r2SCAN predicts that WRu4Ga3 in Im-3m has a density of 11.96 g cm⁻³, an E<sub>compound</sub> − E<sub>competing</sub> phases of 36 meV per atom, a cohesive energy (E<sub>coh</sub>) of 5.51 eV/atom and a total DOS at the Fermi energy of 0.49 per eV per atom.
r2SCAN gives TmCd<sub>2</sub> in P6/mmm a resistivity ρ at 300 K of 23 micro-ohm cm.
r2SCAN predicts that PdSe in P4<sub>2</sub>/mmc has a magnetization M of 0.0 μB per atom.
HSE06, on the structure from B3LYP predicts that In<sub>4</sub>AsP<sub>3</sub> in Amm2 has an ε<sub>∞</sub> (HSE06) of 10.25.
r2SCAN gives the (201) surface of Zr4AlGe in I422 a surface energy of 2.0 J m-2.
r2SCAN+U predicts that Tm<sub>2</sub>CuO<sub>4</sub> in P2<sub>1</sub>/c (remark: 4f moments left out) has a magnetization M of 0.0 μB per atom.
Meep, on r2SCAN+rVV10 predicts that Sr<sub>5</sub>Bi<sub>3</sub> in P6<sub>3</sub>/mcm has a dense-line contrast of the mask of 94.4 % and a two-pitch best-focus delta of the mask of 14.2 nm.
G0W0 with spin-orbit coupling predicts that TaVO5 in Pnma has a calculated VBM–CBM gap of 4.0 eV.
a fit to the RPA's screening (on r2SCAN's bands) gives MgGa2SiN4 in I-42m a screening wave vector of 1.42 Å⁻¹.
r2SCAN+U predicts that NiMnO<sub>2</sub>F<sub>2</sub> in Cmmm has a density of 5.02 g cm⁻³ and an E<sub>compound</sub> − E<sub>competing</sub> phases of 104 meV per atom.
r2SCAN gives CuCdAlS<sub>3</sub> in C222<sub>1</sub> a V/N of 20 Å^3/atom.
strained cells' levels (r2SCAN, without spin-orbit coupling) predicts that spinel ZnGa2O4 in Fd-3m has a deformation potential constant E<sub>1</sub> for electrons of 7.8 eV.
r2SCAN gives the (010) surface of Zr<sub>3</sub>ZnO in Cmcm a workfunction of 3.5 eV.
Boltzmann equation in the hybrid HSE06 predicts that Ag<sub>2</sub>ZrTe<sub>3</sub> in C2/m has a HSE06 BTE fraction of phonon thermal conductivity arising from intermode tunneling at 300 K of 12.53 %, a lattice thermal conductivity anisotropy ratio κ<sub>max</sub>/κ<sub>min</sub> at 300 K (BTE, HSE06) of 1.93, a lowest directional lattice thermal conductivity at 300 K from the Boltzmann transport equation with HSE06 of 0.59 W/m·K, a mean relative phonon linewidth at 300 K (BTE, HSE06) of 5.12 % and a HSE06 lattice thermal conductivity κ<sub>lat</sub> at 300 K, averaged over x, y and z of 0.90 W/m·K.
r2SCAN predicts that MnSb<sub>2</sub>O<sub>6</sub> in P-31m has a site magnetic moment (max.) of 4.32 μ_B, a μ<sub>0M</sub> of 0.00 T and a ferromagnetic stabilization energy relative to the lowest competing magnetic order of -7 meV per magnetic atom. As measured, it has a saturation moment per atom of 0.5444 μB (powder, in a saturating field, 2.4 K, pulsed-field magnetisation up to 25 T). As measured, MnSb2O6 (P321) has an ordered moment of 4.12 μB (for Mn, 6 K, neutron powder diffraction).
Boltzmann equation in r2SCAN, with Ge's mass set to 118.7 predicts that Sc<sub>2</sub>GeTe<sub>4</sub> in C2/m (temperature: 300, grain: 50, mass of: Ge, mass: 118.7) has an orientation-averaged phonon thermal conductivity at 300 K from the Boltzmann transport equation using r²SCAN and a modified mass for one element of 0.81 W/m·K, a phonon thermal conductivity κ<sub>ph</sub> in the highest-κ direction at 300 K, from the Boltzmann equation with r2SCAN and a modified mass for one element of 1.10 W/m·K, a lowest directional κ<sub>L</sub> at 300 K (r2SCAN, phonon BTE, mass of one element altered) of 0.54 W/m·K, a lattice thermal conductivity anisotropy κ<sub>max</sub>/κ<sub>min</sub> at 300 K with one element's mass changed (BTE, r2SCAN) of 2.04, an isotopically pure average lattice thermal conductivity at 300 K (r2SCAN, BTE, one element's mass changed) of 0.81 W/m·K and a mean relative phonon linewidth at 300 K (BTE, r2SCAN, one element's mass changed) of 7.84 %.
r2SCAN+DMFT at 600 K with a fixed double counting gives Fe2B7 in Pbam a resistivity change with the assumed scattering rate scaled by 0.1 of 66 %.
r2SCAN predicts that Y<sub>10</sub>Ge<sub>3</sub>Bi<sub>3</sub> in P-62m has a V/N of 27 Å^3/atom.
r2SCAN gives CaAl<sub>2</sub>As<sub>2</sub> in R-3m a K<sub>0</sub> of 64 GPa.
r2SCAN predicts that AlTa<sub>2</sub>O<sub>6</sub> in P2<sub>1</sub>/c has a density of 8.33 g cm⁻³, an E<sub>compound</sub> − E<sub>competing</sub> phases of 33 meV per atom and a cohesive energy (E<sub>coh</sub>) of 7.13 eV/atom.
r2SCAN predicts that Ba<sub>2</sub>IrO<sub>3</sub> in Immm has a heat of formation of -2.1 eV/atom.
r2SCAN predicts that the (111) surface of Pr<sub>12</sub>Ni<sub>6</sub>Zn in Im-3 (spin polarization neglected) has a surface energy of 0.9 J m-2.
Meep, on r2SCAN+U with the gap of HSE06 gives CaV<sub>13</sub>O<sub>18</sub> in P1 a wire-grid extinction ratio (ER) at λ = 193 nm of 12.6 dB and a WGP transmittance at 193 nm of 49 %.
HSE06+D3 predicts that SrSnS3 in Pnma has a V/N of 22 Å^3/atom.
a fit to the RPA's screening (on r2SCAN's bands) gives Y<sub>2</sub>Ti<sub>2</sub>O<sub>5</sub>S<sub>2</sub> in I4/mmm a screening wave vector of 1.35 Å⁻¹.
r2SCAN gives Ti<sub>5</sub>BSb<sub>3</sub> in P6<sub>3</sub>/mcm a shear modulus G of 84 GPa and a Young's modulus (Y) of 207 GPa.
r2SCAN+rVV10 predicts that the (102) surface of Ta<sub>5</sub>W<sub>3</sub> in P4/mmm has a surface energy of 3.5 J m-2.
r2SCAN gives the (011) surface of CsAu<sub>3</sub>Ga<sub>2</sub> in Pnma a workfunction of 3.0 eV.
r2SCAN predicts that B2 ScZn in Pm-3m has a density of 4.96 g cm⁻³, an E<sub>compound</sub> − E<sub>competing</sub> phases of -56 meV per atom, a cohesive energy (E<sub>coh</sub>) of 3.15 eV/atom and a total DOS at the Fermi energy of 0.75 per eV per atom.
r2SCAN gives Ba<sub>5</sub>Bi<sub>2</sub>O<sub>2</sub> in Ima2 a heat of formation of -1.9 eV/atom.
Boltzmann equation in r2SCAN+rVV10 gives ScInTe<sub>3</sub> in Cmc2<sub>1</sub> an off-diagonal fraction κ<sub>OD</sub>/κ<sub>L</sub> at 300 K (BTE, r2SCAN) of 2.00 %, a r2SCAN BTE phonon thermal conductivity κ<sub>ph</sub> in the direction of poorest heat conduction at 300 K of 0.64 W/m·K, an average phonon linewidth-to-frequency ratio at 300 K from the Boltzmann transport equation with r2SCAN of 1.70 % and an average lattice thermal conductivity at 300 K (r2SCAN+rVV10) of 2.56 W/m·K.
phonons at Γ and the response to a field (r2SCAN) predicts that Cu<sub>2</sub>ZrSe<sub>2</sub>S in C2/m has an AMSET input static dielectric constant ε<sub>0</sub> of 14.9 and an effective polar optical phonon energy of 27 meV.